Simulation summary

* RbP3 (space group I4/mcm): r2SCAN+D3(BJ)-ATM formation energy 0.02 eV per atom
* RbScCdF6 (space group P312): PET-MAD-S 1.6 (machine-learned potential) lowest optical phonon at the zone centre (negative if imaginary) 74.87 cm⁻¹
* Ni2Pd2V (space group C2/m, monoclinic): DFT-PBEsol formation energy -0.16 eV per atom
* MgNbZnNi (space group F-43m): DFT-r2SCAN formation energy -0.05 eV per atom
* Al2ScYN4 (space group P2/m, monoclinic), (001) biaxial strain, ε = +1.2%: mBEEF computed smallest direct gap 1.298 eV
* AuLi (space group P213): SG4 volume 14.8 Å³ per atom
* BaPdGe3 (space group I4mm), at 0.5 GPa: DFT-HSE06 computed band gap 0.00 eV
* TaYAs (space group I4/mmm, tetragonal), (001) biaxial strain, ε = +1.5%: DFT-PBEsol density of states within about 0.2 eV of the Fermi level 0.629 states/eV per atom, energy relative to the unstrained cell 7.383 meV/atom, mean in-plane stress, positive in tension 3.858 GPa
* ordered In0.6Ga0.4As (space group I-4m2, tetragonal), at the lattice parameters of In3Ga2P5: DFT-r2SCAN mean distance to the nearest neighbour 2.452 Å, mean distance from the As site to its 4 nearest neighbours 2.481 Å
* Y3Zn2CdIn6 (space group C2/m): DFT-r2SCAN density of states within about 0.4 eV of the Fermi level 0.333 states/eV per atom
* Al4PtCuTa4 (space group Amm2, orthorhombic): PET-OMat-S (machine-learned potential) lowest optical phonon at the zone centre (negative if imaginary) 76.11 cm⁻¹
* Al5N2P3 (space group R3m, rhombohedral): LAK (remark: doubtful: it includes the strain energy of another functional's geometry) formation energy -0.72 eV per atom
* HfCu3SeS3 (space group R3m): r2SCAN+SOC formation energy -0.70 eV per atom
* Hg4OTe3 (space group P3m1, trigonal): DFT-r2SCAN density 8.102 g/cm³, mean distance to the nearest neighbour 2.621 Å, lattice constant a 4.452 Å, lattice constant c 14.34 Å, mean distance from the O site to its 4 nearest neighbours 2.493 Å
* BC8 elemental silicon, (110) biaxial strain, ε = +1%: DFT-r2SCAN (remark: doubtful: differences from other cells or methods may come from unequal k-meshes, smearings or other settings; without LO-TO splitting) highest zone-center phonon 451 cm⁻¹; vs measured: unstrained Si (Fd-3m): highest zone-centre phonon = 520.9 cm⁻¹ (Raman)
* delafossite AgAlO2 (space group R-3m): DFT-PBEsol bulk modulus 171 GPa